formula, symmetry, system, functional, remark, result, experimental value
AlCuLa, P-62m, -, DFT (PBEsol), without LO-TO splitting, highest Γ-point phonon frequency 289 cm^-1, -
AgLiO4ThTl2, Cm, -, DFT (PBEsol), without LO-TO splitting, highest Γ-point phonon frequency 668 cm^-1, -
Hf2MoSi6, C222, -, SevenNet-0 (machine-learned potential), -, K0 164 GPa, -
CuHfSe3Tl, Cmcm, -, PET-OMAD-S (machine-learned potential), without LO-TO splitting, highest Γ-point phonon frequency 212 cm^-1, -
Ti4NbC4, I4/m, -, OFR2, -, atomic volume 11 Å³/atom, -
KBiO2, C2/c, +1% biaxial strain in the (010) plane, DFT-LDA, -, theoretical Eg^dir 1.703 eV, -
BaLaNbO6Zn, P1, -, DFT (PBEsol), -, G_VRH 57.20 GPa; E_VRH 151.6 GPa; VRH Poisson's ratio 0.326; vL (polycrystal) 5.717 km s⁻¹; transverse elastic wave velocity in the polycrystal 2.908 km s⁻¹, -
O8Ru3Zr, Immm, -, vdW-DF, doubtful: it includes the strain energy of another functional's geometry, formation energy from the elements -1.7 eV atom⁻¹, -
OPt4S3, I-42m, -, DFT (PBEsol), -, atomic volume 17 Å³/atom, -
InN6Y5, P2/m, +0.8% biaxial strain in the (010) plane, HSE06 hybrid DFT, without LO-TO splitting, highest Γ-point phonon frequency 585 cm^-1, -
AsF4, P1, at 3 GPa, GW (G₀W₀@r²SCAN), -, theoretical energy gap 8.1 eV, -
MnS, I-4m2, -, AM05, -, atomic volume 20 Å³/atom, MnS (F-43m): volume = 21.95 Å³/atom (diffraction)
CdSn2Te4Zn, C2/m, -, DFT (PBEsol), -, density of states N(E) averaged over approximately EF ± 0.2 eV 0.308 states/eV per atom, -
I6MnSr2, P-31m, -, HLE17, -, total magnetic moment per atom 0.6 μ_B/atom, -
distrontium silicate, Fddd, -, DFT-LDA, doubtful, orientationally averaged effective hole mass (harmonic average) 2.147 m_0, -
Be4S3Se, I4mm, -, r²SCAN+D3(BJ), -, orientationally averaged effective hole mass (harmonic average) 2.224 m_0; highest phonon frequency at q = 0 for the cell used in the calculation 692.6 cm^-1; enthalpy of mixing ΔH_mix from the P4/nmm end members BeSe and BeS 3.396 meV atom⁻¹, -